DFT results

DFT-PBEsol predicts that CdCoO₃ in P4/mmm, no. 123 (started as P4/mmm) has a mean density of states in a window of roughly ±0.4 eV centred on E_F of 0.592 states/eV per atom, a spin polarization around the Fermi energy of -66.07 % and a largest on-site spin moment of 1.658 μ_B.

DFT (LDA) predicts that MgZnSeTe in R3m, no. 160 has a mean density of states in a window of roughly ±0.2 eV centred on E_F of 0.195 states/eV per atom and a mean Fermi velocity ⟨v_F⟩ of 4.653 10⁵ m/s.

DFT-PBE predicts that L10 PtZn in P4/mmm, no. 123 (-2.4% biaxial strain in the (001) plane) has an atomic volume of 14 Å3/atom. Measurements on unstrained PtZn (P4/mmm) find a volume of 14.40 Å³/atom (diffraction).

DFT-PBE predicts that SnSi₃C₄ in P-43m, no. 215 (-0.5% uniaxial strain along [111]) has a strain energy of 0.366 meV/atom and a tension-positive uniaxial stress of -2.104 GPa.

PET-OMat-S (machine-learned potential) gives CsRbSn₂Cl₆ in P4/mmm, no. 123 an atomic volume of 36 Å3/atom.

DFT-PBE gives Mn₃GaN in Pm-3m, no. 221 (+1.8% shear strain between [110] and [001]) a net magnetic moment μ of 0.6 μB per atom.

PBE+D3(BJ) predicts that InNbP₂I₂ in P2/m, no. 10 (at 1.5 GPa) has a mean density of states in a window of roughly ±0.2 eV centred on E_F of 0.512 states/eV per atom.

PET-OMat-S (machine-learned potential) predicts that CoPt in Pm-3m, no. 221 has an atomic volume of 14 Å3/atom. Experiment gives CoPt (P4/mmm) a volume of 13.34 Å³/atom (diffraction).

DFT (LDA) gives GeMo₂SnTe₆ in R3, no. 146 (-1.5% biaxial strain in the (0001) plane, other dimensions held) a mean density of states in a window of roughly ±0.2 eV centred on E_F of 1.278 states/eV per atom and a largest on-site spin moment of 0.000 μ_B.

GFN1-xTB (tight binding) gives 3R graphite (C) (started as R-3m (form 1)) an atomic volume of 9 Å3/atom. Experiment gives it a volume of 8.74 Å³/atom (diffraction).

hybrid DFT (HSE06) gives CuFeSn₂O₆ in R3, no. 146 a largest on-site spin moment of 4.054 μ_B.

DFT-PBEsol gives LaCu2 in P6/mmm (at 1 GPa) (remark: without LO-TO splitting) a top zone-centre optical mode of 214 cm-1.

PBE+D3(BJ) predicts that NbWS2Te2 in P3m1 has an E_form of -0.6 eV atom⁻¹.

MACE-MPA-0 (machine-learned potential) gives Li₇TaO₆ in R3, no. 146 (+0.5% biaxial strain in the (0001) plane) an atomic volume of 10 Å3/atom.

DFT-PBE predicts that Cd₂SSe in Cm, no. 8 (-0.5% biaxial strain in the (100) plane) has an atomic volume of 28 Å3/atom.

DFT (LDA) gives NbV₂Si₆ in C222, no. 21 (remark: doubtful: it includes the strain energy of another functional's geometry) an E_form of -0.6 eV atom⁻¹.

hybrid DFT (HSE06) predicts that BaAgBi in P6₃/mmc, no. 194 (at 1 GPa) has a calculated bandgap of 0.0 eV.

DFT-PBEsol gives Sr₃TiRuO₇ in I4mm, no. 107 (-4.5% biaxial strain in the (110) plane) an atomic volume of 12 Å3/atom.

DFT-PBE predicts that MgCd₃S₄ in R3m, no. 160 has a direction-averaged hole mass m_h (harmonic mean) of 0.415 m₀.

optB88-vdW predicts that PbSi₃C₃Sn in P3m1, no. 156 (remark: doubtful: the k-mesh, or the interpolation on it, may be too coarse) has a mean density of states in a window of roughly ±0.2 eV centred on E_F of 0.204 states/eV per atom.

PW91 predicts that a free-standing 2D crystal of W₂S₃Se has a direction-averaged hole mass m_h (harmonic mean) of 0.432 m₀.

LAK gives HfSi₃O₈ in P3, no. 143 (at 1.5 GPa) a CBM effective mass of 0.60 m₀.

DFT (r2SCAN) gives Ti3Cu2Al2 in I4mm (-3% biaxial strain in the (001) plane) an atomic volume of 14 Å3/atom.

WC gives Fe₄Co₃Pt in Cmmm, no. 65 (+2% uniaxial strain along [010]) a mean density of states in a window of roughly ±0.2 eV centred on E_F of 1.004 states/eV per atom, a spin polarization around the Fermi energy of -68.83 % and a largest on-site spin moment of 2.822 μ_B.

DFT-PBE predicts that Li2Pd3Ni3 in Pbam has a lattice parameter a of 5.426 Å, a cell length b of 13.91 Å and a c-axis length of 2.685 Å.

HSE06@PBE gives KBeSb in P6₃mc, no. 186 a calculated bandgap of 1.2 eV.

DFT-PBEsol predicts that Al₂PAs in Ima2, no. 46 has a calculated density of 3.058 g/cm^3, an average nearest-neighbour interatomic distance of 2.397 Å, a lattice parameter a of 7.889 Å, a cell length b of 7.891 Å and a c-axis length of 11.16 Å.

DFT (LDA) gives NaBi2NbO6 in P4mm a CBM effective mass of 0.39 m₀.

r²SCAN+rVV10 gives Ge2Ga2Te5 in P-3m1 a lattice parameter a of 4.089 Å, a c-axis length of 16.74 Å, a calculated density of 6.321 g/cm^3 and an average nearest-neighbour interatomic distance of 2.814 Å.

DFT-PBE gives PbSiGe₂ in Pmm2, no. 25 a lattice parameter a of 4.202 Å, a cell length b of 4.252 Å, a c-axis length of 6.092 Å, a calculated density of 5.806 g/cm^3, an average nearest-neighbour interatomic distance of 2.551 Å and a minimum distance from Pb to its nearest neighbors of 2.678 Å.

DFT-PBEsol gives Ca₂ScNbO₆ in I4/m, no. 87 (remark: doubtful) a direction-averaged hole mass m_h (harmonic mean) of 0.794 m₀.

DFT-PBEsol gives Li2BrCl in R-3m an energy per atom referenced to the P4/mmm atomic arrangement of -5.767 meV/atom.